r²SCAN run on cobalt monocarbide (CoC) (Pnma) finished: ρ = 7.089 g cm⁻³, average distance from each atom to its closest neighbor = 1.741 Å, unit-cell parameter a = 6.987 Å, b = 2.495 Å, lattice parameter c = 3.813 Å, mean C-site bond distance (CN = 9) = 2.135 Å
LDA run on Ni6GaBi (Pmm2) finished: electronic DOS in a window of about ±0.2 eV centered on the Fermi energy = 0.822 states/eV per atom
PBE run on Li6ZnO4 (P42/nmc), biaxially strained by +0.5% in the (001) plane finished: mean atomic volume = 9.2 Å^3/atom
PW91 run on Mn6IrPd (P-6m2) (remark: doubtful) finished: formation energy from the elements = -0.11 eV atom⁻¹
PBEsol run on V2GeO (Cmmm) finished: ρ = 6.484 g cm⁻³, average distance from each atom to its closest neighbor = 2.118 Å, unit-cell parameter a = 5.104 Å, b = 7.323 Å, lattice parameter c = 2.611 Å, mean V-site bond distance (CN = 2) = 1.978 Å
PBE run on SrPbTi2O6 (P4/mmm), at 6 GPa finished: mean atomic volume = 12.0 Å^3/atom
PBEsol run on calcite-type scandium borate finished: mean atomic volume = 10.0 Å^3/atom [lab value: volume = 9.93 Å³/atom (diffraction)]
PBEsol run on InAl2GaN3Sb (P1) finished: mean atomic volume = 15.5 Å^3/atom
r²SCAN run on TaAl (Cmmm) finished: mean atomic volume = 16.6 Å^3/atom
PBEsol run on In3GaSe4, two-dimensional structure, +1% in-plane biaxial strain finished: theoretical direct gap E_g,dir = 1.532 eV
PBE run on La2Au4AgSn (R-3m) finished: electronic DOS in a window of about ±0.2 eV centered on the Fermi energy = 0.393 states/eV per atom
rigid-ion Morse (force field) run on MgZnO2 (Pmmn), biaxially strained by +1% in the (010) plane finished: mean atomic volume = 9.4 Å^3/atom
SevenNet-l3i5 (machine-learned potential) run on K4ZnP2 (R-3m), biaxially strained by +0.5% in the (0001) plane finished: mean atomic volume = 35.2 Å^3/atom [lab value: unstrained K4ZnP2 (R-3m): volume = 34.53 Å³/atom (diffraction)]
B3LYP run on In3Sb2As (P3m1), [0001], [11-20] shear strain component = +1.5% (remark: doubtful: the run may have ended in a false, metastable or unconverged electronic or spin state) finished: theoretical band-gap energy = 0.50 eV
PBEsol run on iron(II) fluoride (FeF2) (P42/mnm) finished: ρ = 4.386 g cm⁻³, average distance from each atom to its closest neighbor = 1.969 Å, unit-cell parameter a = 4.638 Å, lattice parameter c = 3.304 Å, mean Fe-site bond distance (CN = 6) = 2.062 Å [lab value: density = 4.28 g/cm³ (rutile), a = 4.696, c = 3.308 Å (rutile, single crystal, 298 K, single-crystal X-ray diffraction)]
SevenNet-l3i5 (machine-learned potential) run on lithium oxide (Li2O) (Fm-3m), biaxially strained by +1.2% in the (001) plane (remark: without LO-TO splitting) finished: ω_max(Γ) = 501 cm^-1 [lab value: unstrained Li2O (antifluorite, Fm-3m): highest zone-centre phonon = 520 cm⁻¹ (powder, Raman spectroscopy)]
PBEsol run on Au2CoIn (P3m1), at the lattice parameters of Au2AgIn finished: electronic DOS in a window of about ±0.2 eV centered on the Fermi energy = 0.945 states/eV per atom, average band velocity magnitude at E_F = 2.697 10⁵ m/s, spin polarisation near the Fermi level = -69.14 %, largest local magnetic moment (spin contribution) = 1.689 μ_B, Drude plasma energy ħω_p averaged over directions = 5.018 eV, bare in-plane plasma frequency ω_p,ab = 5.148 eV
LDA run on niobium nitride (NbN) (P63mc) finished: longitudinal acoustic velocity (polycrystalline average) = 6.743 km/s, transverse acoustic velocity v_T in polycrystalline form = 2.597 km/s, Debye temperature derived from elastic moduli = 375.6 K [lab value: NbN (hexagonal epsilon-NbN, P63/mmc): longitudinal speed of sound = 8.77 km/s (ceramic, 300 K, ultrasonic interferometry), transverse speed of sound = 4.91 km/s (ceramic, 300 K, ultrasonic interferometry), Debye temperature = 738 K (ceramic, 300 K, from elastic constants, ultrasonic interferometry)]
revPBE run on HfSnSeS3, two-dimensional structure, uniaxial strain of +0.8% in the sheet plane, transverse to the shortest primitive vector finished: theoretical direct gap E_g,dir = 0.326 eV
PBEsol run on K2AgSbCl6 (Fm-3m) (remark: without LO-TO splitting) finished: ω_max(Γ) = 283 cm^-1
MACE-MPA-0+D3(BJ) (machine-learned potential) run on CdSnO3 (C2/m) finished: min. optical phonon freq. at Γ (imag. as negative) = -98.87 cm^-1
r²SCAN run on SrHfSb2S2 (P4mm) finished: min. optical phonon freq. at Γ (imag. as negative) = -107.3 cm^-1
HSE06 run on Ge15Si (P3m1), biaxially strained by +2.4% in the (0001) plane (remark: doubtful: the step to a band edge, which was taken from another method's bands, may not hold here) finished: theoretical band-gap energy = 0.00 eV
SevenNet-l3i5 (machine-learned potential) run on indium monosulfide (InS), two-dimensional structure, at the lattice parameters of InSe finished: min. optical phonon freq. at Γ (imag. as negative) = 36.85 cm^-1
PBE run on 6H-silicon carbide finished: formation energy from the elements = -0.27 eV atom⁻¹ [lab value: formation enthalpy = -65.2 kJ/mol (6H, 298 K)]
PET-OMat-S+D3(BJ) (machine-learned potential) run on Sn3Ge3N8 (Pm), biaxially strained by -1% in the (001) plane finished: mean atomic volume = 14.1 Å^3/atom
HSE06@PBE run on Sr2HfSnO6 (P4/m), at the lattice parameters of Sr2HfPbO6 finished: theoretical direct gap E_g,dir = 4.837 eV
PBEsol run on ZrNbN2 (Pmm2), at the lattice parameters of TaNbN2 finished: average distance from each atom to its closest neighbor = 2.193 Å, mean Zr-site bond distance (CN = 6) = 2.242 Å
PBEsol run on cadmium indium selenide (CdIn2Se4) (P-42m), under uniaxial strain of -3.6% in the [100] direction, other dimensions fixed finished: average distance from each atom to its closest neighbor = 2.596 Å, smallest first-neighbour distance of cadmium = 2.622 Å, d_max from Cd to its first coordination shell = 2.622 Å
PET-OMAD-S (machine-learned potential) run on rock-salt lead selenide finished: incompressibility = 48 GPa [lab value: bulk modulus = 50 GPa]
SCAN run on Sr2TiMnO6 (P4/mmm), +1.6% biaxial strain in the (001) plane (remark: not the ground state) finished: largest local magnetic moment (spin contribution) = 2.634 μ_B
PBE run on W3ReS6Se2 (P3m1) (remark: doubtful: it includes the strain energy of another functional's geometry) finished: formation energy from the elements = -0.64 eV atom⁻¹